half-Heusler HfPtGe [F-43m, cubic] | PET-OMat-S (machine-learned potential) | volume per atom: 20 Å³ per atom
L12 Pt3Sn [Pm-3m] | SevenNet-l3i5 (machine-learned potential) | longitudinal acoustic velocity (polycrystalline average): 3.803 km/s | S-wave velocity of the polycrystalline material: 1.562 km/s | elastic-constant Debye temperature T_D: 205.6 K
tetragonal ordered PbHf₀.₅Zr₀.₅O₃ [P4/mmm, tetragonal], at 4 GPa | DFT-PBEsol (remark: doubtful) | hole effective mass m_h* harmonically averaged over directions: 0.447 m_e
trigonal FeCoNi intermetallic [P3m1, trigonal] | MACE-MPA-0 (machine-learned potential) | G_H: 65.64 GPa | E_VRH: 173.6 GPa | elastic modulus C11: 278.3 GPa | elastic modulus C12: 114.3 GPa | elastic modulus C13: 92.32 GPa | elastic modulus C33: 309.9 GPa [measured: FeCoNi (alloy, Fm-3m): Young's modulus = 174 GPa (isotropic average from single-crystal sound velocities); FeCoNi (Fm-3m): shear modulus = 60 GPa (polycrystal)]
triclinic NaHZnP₂O₇ [P-1, triclinic], -3% axial strain in the [100] direction | SevenNet-l3i5 (machine-learned potential) | volume per atom: 11 Å³ per atom [measured: unstrained NaHZnP2O7 (P-1): volume = 10.75 Å³/atom (diffraction)]
alpha-beryllium dichloride | rev-vdW-DF2 | volume per atom: 22 Å³ per atom [measured: volume = 22.58 Å³/atom (diffraction)]
trigonal Pb₃STe₂ [P-3m1, trigonal] | WC | enthalpy of formation: -0.5 eV per atom
Pb2TiSnO6 [Pmm2], +1.2% biaxial strain in the (001) plane | DFT-PBEsol | cell length a: 4.045 Å | unit-cell edge length b: 8.024 Å | c-axis lattice parameter: 4.095 Å | calculated density: 8.458 g/cm³ | mean nearest-neighbor separation: 2.052 Å | shortest O–X distance (X in the first shell): 1.769 Å